Computed values

Compound; Space group; Functional; Calculated energy band gap [eV]; measured
massicot (lead(II) oxide); -; HSE06 hybrid DFT; 3.05; band gap 2.8 eV (massicot (β), approximate value)
cesium silver hafnium telluride CsAgHfTe₃; #63; HSE06 hybrid DFT; 0.42; -
Ba2Ta2O7; Cmcm; r2SCAN meta-GGA; 3.43; -
K2BeSiS4; Fddd; HSE06 hybrid DFT; 4.38; -
barium chromium phosphide Ba₃Cr₄P₄; #139; r²SCAN+rVV10; 0.00; -
GdLu₇Mo₁₁O₄₈S; #1; HSE06 hybrid DFT; 5.35; -
SnNb2O6; C2/c; r2SCAN meta-GGA; 1.93; band gap 2.4 eV
sodium molybdate; #227; an optimally tuned hybrid with spin-orbit coupling; 7.25; optical gap 4.57 eV (absorption edge from [F(R)hv]^2 plot, UV-Vis diffuse reflectance)
Na6LiAl3Ge2O12; Pc; HSE06 hybrid DFT; 5.00; -
platinum tin sulfide PtSnS₄; #164; HSE06 hybrid DFT; 1.60; -
GeSeS; #142; HSE06 hybrid DFT; 2.85; -
beryllium tungstate; #223; HSE06 hybrid DFT; 6.30; -
Sn3GeO8; Cmmm; an optimally tuned hybrid with spin-orbit coupling; 3.55; -
PtSr₂GeO₆; #148; r2SCAN meta-GGA; 0.81; -
Tl2HgCdInTa3O14; C2/c; DD-RSH-CAM with spin-orbit coupling; 2.89; -
In₃AsSe₃; #8; HSEsol; 0.84; -